Q: What does PBEsol give for HfZrCN (space group P-6m2) (-2% biaxial strain in the (0001) plane)?
A: The density of states at the Fermi level is 0.257 states/eV per atom.

Measurements on MnO2 (P42/mnm) find an ordered moment of 2.34 μB (for Mn).
Task: estimate the PBEsol result for β-MnO2 (space group P42/mnm).
Answer: density of states at the Fermi level 0.229 states/eV per atom and largest spin moment on one atom 2.133 μB

Q: What does rev-vdW-DF2 give for a 2D sheet of HgSiS3?
A: The density of states at the Fermi level is 0.355 states/eV per atom.

Q: What does LDA (VWN) give for Mn2FeCo (space group P4/mmm)?
A: The density of states at the Fermi level is 1.089 states/eV per atom, the mean Fermi velocity is 2.107 10⁵ m/s, the spin polarisation near the Fermi level is 71.42 % and the largest spin moment on one atom is 2.110 μB.

Q: What does PBE give for FePdAgIn (space group F-43m) (at 4 GPa)?
A: The density of states at the Fermi level is 0.616 states/eV per atom, the mean Fermi velocity is 4.510 10⁵ m/s, the spin polarisation near the Fermi level is -45.91 % and the largest spin moment on one atom is 3.064 μB.

Task: estimate the PBEsol+D3(BJ) result for rock salt GaTe (space group Fm-3m).
Answer: density of states at the Fermi level 0.374 states/eV per atom and mean Fermi velocity 12.17 10⁵ m/s

Task: estimate the r²SCAN result for B1 VC.
Answer: density of states at the Fermi level 0.497 states/eV per atom and mean Fermi velocity 5.249 10⁵ m/s

In the lab, Rh (Fm-3m) shows a shear modulus of 147.1 GPa (fcc), a Young's modulus of 379 GPa (fcc, 293 K), a C11 of 413 GPa (fcc, 300 K) and a C12 of 193.5 GPa (single crystal, 300 K).
Q: What does LDA give for Rh?
A: The density of states at the Fermi level is 1.225 states/eV per atom, the mean Fermi velocity is 6.435 10⁵ m/s, the shear modulus (Hill average) is 182.3 GPa, the Young's modulus (Hill average) is 458.0 GPa, the elastic constant C11 is 496.8 GPa and the elastic constant C12 is 221.5 GPa.

Experiment gives Mn4N (Pm-3m) an ordered moment of 4 μB (for Mn, corner site, approximate).
Task: estimate the PBE result for Mn4N (space group Pm-3m) (remark: doubtful).
Answer: density of states at the Fermi level 1.034 states/eV per atom, spin polarisation near the Fermi level 63.04 % and largest spin moment on one atom 3.112 μB

Task: estimate the r²SCAN result for ZrNbN2 (space group I4_1/amd) (+3% biaxial strain in the (001) plane).
Answer: density of states at the Fermi level 0.442 states/eV per atom

Task: estimate the PBE result for layered LiTiO2 (space group R-3m) (+1.6% uniaxial strain along [1-100], other dimensions held).
Answer: density of states at the Fermi level 0.451 states/eV per atom, mean Fermi velocity 3.857 10⁵ m/s, energy relative to the unstrained cell 2.594 meV/atom and uniaxial stress, positive in tension 4.488 GPa

Q: What does optB86b-vdW give for TiTa3C4 (space group Pmmm) (on the lattice of ZrTa3C4) (remark: doubtful: the k-mesh, or the interpolation on it, may be too coarse)?
A: The density of states at the Fermi level is 0.386 states/eV per atom.

Q: What does PBE give for Heusler MgNi2In (space group Fm-3m) (-0.75% biaxial strain in the (001) plane)?
A: The density of states at the Fermi level is 0.599 states/eV per atom, the mean Fermi velocity is 5.884 10⁵ m/s, the energy relative to the unstrained cell is 0.286 meV/atom and the mean in-plane stress, positive in tension is -0.418 GPa.

Task: estimate the LDA result for IrCuAl (space group P3m1) (on the lattice of CoCuAl).
Answer: density of states at the Fermi level 0.445 states/eV per atom and mean Fermi velocity 5.806 10⁵ m/s

Q: What does PBE give for ZrC (space group P63/mmc) (at 15 GPa)?
A: The density of states at the Fermi level is 0.136 states/eV per atom.

Q: What does PBEsol give for Pd2HgAg (space group C2/m) (-2% biaxial strain in the (010) plane)?
A: The density of states at the Fermi level is 0.462 states/eV per atom, the energy relative to the unstrained cell is 9.406 meV/atom and the mean in-plane stress, positive in tension is -4.436 GPa.